Calculated properties

Within DFT-PBEsol, AlNb$_4$C$_3$ [#194] is found to have an elastic constant C$_{33}$ of 362 GPa, an elastic constant C$_{44}$ of 170 GPa and an elastic constant C$_{66}$ of 159 GPa. Zn$_2$Ca [#74] was studied in B3LYP, where its elastic constant C$_{33}$ equals 70.3 GPa, its elastic constant C$_{44}$ equals 18.9 GPa and its elastic constant C$_{66}$ equals 13.3 GPa. In the lab, Cr2O3 (R-3c) shows a C33 of 362 GPa (single crystal) and a C44 of 159 GPa (eskolaite, 298 K). corundum-type Cr$_2$O$_3$ was studied in SCAN, where its elastic constant C$_{33}$ equals 372 GPa, its elastic constant C$_{44}$ equals 161 GPa and its elastic constant C$_{66}$ equals 114 GPa. CuBiOSe [#129] was studied in SCAN, where its elastic constant C$_{33}$ equals 101 GPa, its elastic constant C$_{44}$ equals 26.8 GPa and its elastic constant C$_{66}$ equals 42.9 GPa.